compound	space group	case	lab value	method	remark	bulk modulus B [GPa]
hexagonal CdTe	-	-	CdTe (F-43m): bulk modulus 42.4 GPa	PET-MAD-S 1.6 (machine-learned potential)	-	38
GaIn₃SSe₃	No. 156	-	-	MACE-MPA-0+D3(BJ) (machine-learned potential)	-	34
Ge₄LaPt₄Y	No. 99	-	-	PET-MAD-S 1.6 (machine-learned potential)	-	121
Cd5SeTe4	Imm2	-	-	PET-OMat-S (machine-learned potential)	-	36
Ag₅Sn₂Zr	No. 25	-	-	PET-OMAD-S (machine-learned potential)	doubtful: it relaxed to a cell whose proportions differ from the given one's by over 8%	98
CdZnGe2O6	R3	-	-	MACE-MPA-0 (machine-learned potential)	-	97
Cu	-	-	bulk modulus 140 GPa (293 K, soft)	rev-vdW-DF2	doubtful	161
AlHf	No. 123	-	-	DFT (PBEsol)	-	115
Ca3AsBr3	Pm-3m	on the lattice of Ca3AsCl3	-	r2SCAN meta-GGA	-	56
L12 Pt₃Zn	No. 221	-	-	PET-MAD-S 1.6 (machine-learned potential)	-	210
NSc	No. 194	NiAs-type input structure	NSc (Fm-3m): bulk modulus 221 GPa (powder, synchrotron XRD in a diamond anvil cell to 53.9 GPa)	DFT (PBE)	-	185
cubic HfO₂	No. 225	-	HfO2 (PbCl2 type, Pnma): bulk modulus 340 GPa	DFT (PBE)	-	252